First-principles data

r2SCAN gives In4Ga3N2As5 (R3m, #160) a V/N of 22.3 Å³/atom. PBEsol predicts that BaCu2Ga2 (P4/nmm, #129) has a V/N of 19.7 Å³/atom. PBEsol predicts that Mn4Co2GaSi (P-4m2) (remark: doubtful) has a V/N of 11.0 Å³/atom. PET-OMat-S (machine-learned potential) gives VMo8 (I4/mmm, #139) (+1.6% equibiaxial strain in (001)) a V/N of 15.8 Å³/atom. r2SCAN gives BaMgF2 (R-3m) a V/N of 23.4 Å³/atom. r2SCAN+D3(BJ) predicts that SO3 (P21/c, #14) (uniaxially strained by -1% along [001]) has a V/N of 12.5 Å³/atom. Measurements on unstrained SO3 (P21/c) find a volume of 13.78 Å³/atom (diffraction). MACE-MPA-0 (machine-learned potential) gives InGa6P7 (R3m, #160) a V/N of 21.7 Å³/atom. PBEsol predicts that Y3PdZn2 (P4/mmm, #123) (uniaxially strained by -1.2% along [001]) has a V/N of 21.2 Å³/atom.